According to DFT (PBEsol), Ta2PdNi3Al2 [P3m1] (on the lattice of Zr2PdNi3Al2) (remark: doubtful: the average over energy may be far from the value at the Fermi level itself, and can even change the other way) has an electronic DOS in a window of about ±0.2 eV centered on the Fermi energy of 0.624 states/eV per atom.
At the MACE-MPA-0 (machine-learned potential) level, Cu3 In2 [P-3m1] shows a VRH shear modulus G of 13.65 GPa, a Hill-averaged Young's modulus of 38.75 GPa, a C11 of 106.0 GPa, a C12 of 78.02 GPa, a C13 of 56.34 GPa and a C33 of 130.2 GPa.
At the WC level, Au1 Sn1 [P21/m] (remark: doubtful: it relaxed to a cell whose proportions differ from the given one's by over 8%) shows a V/N of 22 Å³ per atom. Experiment gives Au1 Sn1 (P63/mmc) a volume of 22.35 Å³/atom (diffraction).
At the HSE06 hybrid DFT level, Mo2 S1 Te3 [P3m1] (ε_biax = +3% in the (0001) plane) shows a calculated bandgap of 0.0 eV.
At the PBEsol+DMFT level, Cr1 Nb7 [I4/mmm] shows a long-time d-shell moment in the paramagnet (maximum over sites) of 0.636 μB, a max. instantaneous d moment of 2.153 μB and an effective mass enhancement of 1.202.
At the DFT-LDA level, Ga2 Li2 S3 Te1 [C2] shows an E_f of -1.0 eV per atom.
According to MACE-MPA-0 (machine-learned potential), Al3 Ca3 O14 Sb1 Sn2 [P321] has a bulk modulus B0 of 92 GPa.
According to DFT-LDA, Fe1 Ti2 V3 [R-3m] has an electronic DOS in a window of about ±0.2 eV centered on the Fermi energy of 0.829 states/eV per atom.